Computed values

LiAsTeS [Pmc2₁] by r2SCAN+D4 → ΔE_f -0.6 eV per atom
LuGeSbO₆ [P312] by HSE06 hybrid DFT → calculated direct band gap 5.56 eV, mass per unit volume 7.27 g/cc, decomposition energy ΔE_d (compound minus competing phases) -18 meV atom⁻¹
CrSCl [Pbcm] by r2SCAN+rVV10 → total magnetic moment per atom 0.0 μB/atom
YCo3B [Pm-3m] by r2SCAN meta-GGA → total magnetic moment per atom 0.0 μB/atom
CdGeO3 [C2/c] by HSE06 hybrid DFT → total magnetic moment per atom 0.0 μB/atom
PtICl [R-3m] by r2SCAN+rVV10 → total magnetic moment per atom 0.0 μB/atom
SiAs2S5 [P-421m] by r2SCAN+D4 → mass per unit volume 2.57 g/cc, decomposition energy ΔE_d (compound minus competing phases) 39 meV atom⁻¹
EuNbO₃ [Pm3̄m] by DFT (PBE) → mean atomic volume 13 Å³ per atom [observed: EuNbO3 (Imma): volume = 12.92 Å³/atom (90 K, diffraction)]
chalcopyrite AgFeSe₂ by r2SCAN+rVV10 → mass per unit volume 5.66 g/cc, E_coh 3.66 eV per atom
K₂FeF₅ [Pnma] by r2SCAN+U → mean atomic volume 15 Å³ per atom [observed: volume = 15.15 Å³/atom (296 K, diffraction)]
Cr3V2S6Cl2 [P-3m1] by r2SCAN meta-GGA → mean atomic volume 18 Å³ per atom
LiCoSbO₄ [Imma] by r2SCAN meta-GGA → maximum magnetic moment on an individual atom 2.44 μ_B, μ_0M_s 0.00 T, energy gain of the FM state over the most stable alternative spin configuration -16 meV per magnetic atom